Calculations on Ir substituting for Ag (site 2 of 2) in Ag2ZnSiO4 [Pc] (1 in 8) with HSE06 yield a calculated widest gap near the Fermi level of 1.394 eV and a calculated gap between filled and empty levels of 1.394 eV.
Calculations on a Mn2IrAl(110) slab [F-43m] (4.1 Å slab) with LDA yield a density of states within about 0.2 eV of the Fermi level of 0.714 states/eV per atom, a spin polarisation near the Fermi level of -17.55 % and a largest spin moment on one atom of 4.092 μB.
Calculations on Cd2Sn3ZnO6 [Cm] with LDA+U yield a calculated widest gap near the Fermi level of 0.429 eV and a calculated gap between filled and empty levels of 0.000 eV.
Calculations on Pt on the Pd site in SrPdZnGe2 [I-4m2] (on 1 of 5 sublattice sites) with PET-OMat-S (machine-learned potential) yield a substitution energy of -0.12 eV.
With PBEsol, we obtain for the (10-10) surface of Mg3Ir2PdIn3 [P-62m] (13.3 Å film) a density of states within about 0.2 eV of the Fermi level of 0.422 states/eV per atom.
With optB86b-vdW, we obtain for Zn4Ga5Al2 [C2/m] a density of states within about 0.4 eV of the Fermi level of 0.347 states/eV per atom.
With TM, we obtain for Li4SnPbS4Se2 [Cm] a hole mass (harmonic mean over directions) of 0.867 m_e.
With r2SCAN, we obtain for a Ba2Se3(010) slab [Cmc2_1] (4.4 Å slab) an electron affinity of 2.62 eV.
Calculations on a CaSc2In3(101) slab [P4/mmm] (13.6 Å slab) with HSE06 yield a density of states within about 0.2 eV of the Fermi level of 0.478 states/eV per atom.
Calculations on V2MoGe2 [P4/mbm] with PBEsol yield a volume of 14.1 Å³ per atom.
With BEEF-vdW, we obtain for a Ti2TaFe(110) slab [P4/mmm] (8.4 Å slab) a work function of 4.41 eV.
With PBEsol, we obtain for Cs2HgF4 [I4/mmm] a calculated widest gap near the Fermi level of 1.960 eV and a calculated gap between filled and empty levels of 1.960 eV.
Calculations on VP2S6 [R3] with r2SCAN+rVV10 yield a volume of 21.1 Å³ per atom.
With r2SCAN+rVV10, we obtain for BaPtZnIn [R3m] a density of states within about 0.4 eV of the Fermi level of 0.512 states/eV per atom.
Calculations on a Ti5Te4(101) slab [I4/m] (13.8 Å slab) with PBEsol yield a density of states within about 0.2 eV of the Fermi level of 0.945 states/eV per atom.
With r2SCAN, we obtain for Si on the P site in RbKAuP [Ama2] (on 1 of 8 sublattice sites) a lattice constant a of 6.389 Å, a lattice constant b of 7.504 Å, a lattice constant c of 10.05 Å, a mean distance from the doped site to its 2 nearest neighbours of 2.403 Å and a change in volume per atom of 1.365 %.
Calculations on Co2ZnGe [P4/mmm] with HSE06 yield a calculated band gap of 0.00 eV.
With LDA, we obtain for Si substituting for Al in CePd2Al3 [P6/mmm] (16.7% Si) a density of states within about 0.4 eV of the Fermi level of 1.664 states/eV per atom, a spin polarisation near the Fermi level of 29.56 %, a net spin moment of the cell of 0.731 μB and a largest spin moment on one atom of 0.336 μB.
Calculations on a Nb2IrSi2(100) slab [P4/mbm] (6.1 Å slab) with rMGGAC yield a work function of 4.54 eV.
With vdW-DF3-opt2, we obtain for Bi on the In site in L12 Pt3In [Pm-3m] (on 1 of 8 sublattice sites) (remark: doubtful: it includes the strain energy of another functional's geometry) a substitution energy of 1.02 eV.
With HSE12s, we obtain for the (10-10) surface of Ti3Ni3Ge2Si [P-62m] (10.7 Å film) a calculated band gap of 0.00 eV.
With r2SCAN, we obtain for Sn on the P site (next to 1 Al and 3 In) in In3Al2NP4 [Cm] (on 1 of 12 sublattice sites) a lattice constant a of 6.769 Å, a lattice constant b of 19.86 Å, a lattice constant c of 3.885 Å, a mean distance from the doped site to its 4 nearest neighbours of 2.695 Å and a change in volume per atom of 2.011 %.
Calculations on Mg3CuS2Te2 [C2] with PBEsol yield a density of 3.714 g/cm³, a mean distance to the nearest neighbour of 2.407 Å, a lattice constant a of 12.64 Å, a lattice constant b of 6.167 Å, a lattice constant c of 5.717 Å and a β of the conventional cell of 113.9 °.
Calculations on Nb4Ru8LiIn3 [Pm-3m] with revTPSS (remark: doubtful: it includes the strain energy of another functional's geometry) yield a formation energy of -0.18 eV per atom.
Calculations on the (100) surface of BaAl2Ge2 [I4/mmm] (8.5 Å film) with vdW-DF2 (remark: doubtful) yield a density of states within about 0.2 eV of the Fermi level of 0.496 states/eV per atom.
With PBEsol, we obtain for FeB2 [P6_3/mmc] a volume of 7.5 Å³ per atom. In the lab, FeB2 (P6/mmm) shows a volume of 8.12 Å³/atom (diffraction).
With LDA, we obtain for a sheet of HfTeHI [R3m] (2 layers) a calculated smallest direct gap of 0.807 eV.
Calculations on the (001) surface of CaGeO3 perovskite [Pnma] (5.3 Å film) with rigid-ion Morse (force field) (remark: doubtful) yield a surface energy of 1.65 J/m².
Calculations on SrHBr2 [Pm] with HSE06 yield a calculated band gap of 5.65 eV.
Calculations on a neutral B interstitial in NaBH3 [P-1] (60-atom cell) with HSE12s yield a calculated widest gap near the Fermi level of 2.465 eV, a calculated gap between filled and empty levels of 2.289 eV, a net spin moment of the cell of 1 μB and a largest spin moment on one atom of 0.073 μB.
Calculations on Pt on the Ag site (next to 10 Ag and 2 Ni) in NiAg8 [I4/mmm] (on 1 of 24 sublattice sites) with PBEsol yield a density of states within about 0.4 eV of the Fermi level of 0.500 states/eV per atom.
With HSE06, we obtain for a neutral Al vacancy (site 3 of 3) in Ca2YAl9 [R-3m] (48-atom cell, from the pure elements) (remark: doubtful: it includes the strain energy of another functional's geometry) a formation energy of 1.01 eV.